TlCu$_3$O$_2$ (No. 164) was studied in r2SCAN+rVV10, where its mass density equals 7.79 g cm⁻³ and its E$_{coh}$ equals 3.91 eV/atom.
Within PBE, a (110)-oriented B2 YIn surface is found to have a surface energy σ of 0.87 J/m2.
Measurements on Pb3Zn3TeO6(PO4)2 (P321) find a volume of 13.74 Å³/atom (293 K, diffraction). Within r2SCAN, Pb3Zn3TeO6(PO4)2 (P321) is found to have a volume of 13.8 Å³ per atom.
Within our DFT code (PBEsol), Si: silicon with 1 As and 1 Sb added, and 3 Si removed, in charge state −1, structure 7a8b4c is found to have an energy relative to the starting structure of -0.48 eV.
Within PBEsol, B2 RhAl (Pm-3m) is found to have a net magnetic moment μ of 0.00 μ_B/atom.
Within HSE06, orthorhombic BiSbSe$_3$ is found to have a calculated band gap of 1.35 eV.
Within HSE06, zirconium tetrabromide (No. 29) is found to have a calculated band gap of 3.86 eV.
LiCuMgCl$_4$ (No. 74) was studied in r2SCAN+rVV10, where its self-trapping energy E$_{ST}$ of a hole equals 0.31 eV and its position of the hole polaron level relative to the valence band edge equals 0.78 eV.
Within r2SCAN, a (110)-oriented ZrAu$_2$Zn surface (No. 225) is found to have a workfunction of 4.23 eV.
As measured, IrF3 (R-3c) has a volume of 12.13 Å³/atom (diffraction). Within r2SCAN+rVV10, iridium trifluoride (No. 167) is found to have a volume of 11.8 Å³ per atom.
Within r2SCAN+rVV10, with faces that a learned potential relaxed and DFT didn't, SrLaBiTe (No. 123) (face: (0 0 1)) is found to have an energy of formation of a 5 nm nanocrystal based on surface slabs optimised with an ML potential instead of DFT of -1.456 eV/atom.
Within r2SCAN, gallium antimonate (No. 13) is found to have an E$_f$ of -1.78 eV/atom.
ThIrSn (P-62m) was studied in r2SCAN, where its mass density equals 13.22 g cm⁻³, its energy relative to competing phases equals -131 meV per atom, its E$_{coh}$ equals 6.38 eV/atom and its DOS at E$_F$ equals 0.21 per eV per atom.
a (010)-oriented Ir$_3$Zn surface (No. 44) was studied in RPBE, where its N adsorption energy (RPBE) equals -0.16 eV, its O adsorption energy (RPBE) equals 0.57 eV and its DFT-RPBE ΔΔE_ads(N − O) equals -0.73 eV.
Zn in 1000 nm of Ga17In19N36, doped to 1e17 cm⁻³ was studied in VASP (HSE06 on PBE+U geometries), where its log10 of the Shockley–Read–Hall lifetime equals -5.81 s and its photovoltaic conversion efficiency equals 24.3 %.
Within HSE06 with PBE spin-orbit shift and PBE potential alignment, the Al$_2$GaInP$_4$/Si heterojunction with cation–Si interface bonds and +1.25% strain in the Si (remark: positive if it keeps its carrier in the second material) is found to have a valence band offset of 1.13 eV and a ΔE$_c$ of 0.150 eV.